Calculations on monoclinic Al2Cr2C3 (space group C2/m) with SevenNet-l3i5 (machine-learned potential) yield a volume per atom of 10.2 Å^3/atom.
Calculations on 27H-SiC (space group P3m1) (+0.5% biaxial strain in the (0001) plane) with Tersoff (force field) yield a volume per atom of 9.9 Å^3/atom. When unstrained SiC (R3m) is measured, the volume is 10.35 Å³/atom (diffraction).
Calculations on monoclinic C16H6S6 (space group C2/c) (1.5 GPa) with r²SCAN+D3(BJ)-ATM yield a volume per atom of 11.7 Å^3/atom. Measurements on C16H6S6 (C2/c) at ambient pressure find a volume of 12.73 Å³/atom (160 K, diffraction).
Calculations on CuS2C2O6F6 (space group P-1) (-1.5% uniaxial strain along [010], other dimensions held) with LDA+U yield a magnetization M of 0.06 Bohr magnetons per atom.
Calculations on monoclinic PbTiAs2O8 (space group C2/m) with HSE06 yield a volume per atom of 14.3 Å^3/atom.
Calculations on monoclinic Mg2PbZnTe4 (space group Pm) (ε_[100] = +1.5%, uniaxial) with r2SCAN yield a theoretical minimum direct energy gap of 1.788 eV.
Calculations on monoclinic zirconium trisulfide (ZrS3) (space group P21/m) (ε_[001] = -1.5%, uniaxial) with HSE06+D3 yield a theoretical bandgap of 1.99 eV. As measured, unstrained ZrS3 (ZrSe3 type, P21/m) has an optical gap of 2.2 eV (optical absorption).
With HSE06+D3(BJ), we obtain for trigonal WV2S2Se4 (space group P3m1) (ferromagnetic (11-20) sheets with alternating magnetization) a largest atomic spin magnetic moment of 0.699 μ_B.